DFT results

yttrium monochloride, free-standing 2D crystal, bilayer, 180° twist, Cl on top of Cl by PBE+D3(BJ) -> binding energy of the two layers 0.167 J/m²
CoPdNi2Ge2Si2 [Pm], 1 + 1 superlattice by PET-OMat-S (machine-learned potential) -> bulk modulus 151 GPa
orthorhombic platinum monogermanide by optB88-vdW -> density of states within about 0.4 eV of the Fermi level 0.301 states/eV per atom
BiSbSe3, free-standing 2D crystal, bilayer, 180° twist, Se on top of Se by PBE+D3(BJ) (remark: doubtful) -> electron affinity 4.90 eV
Hf2ZrCBN [Pc], 2 + 2 superlattice by DFT (PBEsol) -> energy of formation -1.21 eV per atom
matlockite-type BaFI [P4/nmm] by PET-MAD-S 1.6 (machine-learned potential) -> volume 29.3 Å³ per atom [experiment: volume 28.74 Å³/atom (diffraction)]
ordered In0.25Ga0.25Al0.5N [Pm], (2,2) superlattice by MACE-MPA-0 (machine-learned potential) -> volume 12.1 Å³ per atom
HfSiC2 [P63mc] by MACE-MPA-0+D3(BJ) (machine-learned potential) -> bulk modulus 168 GPa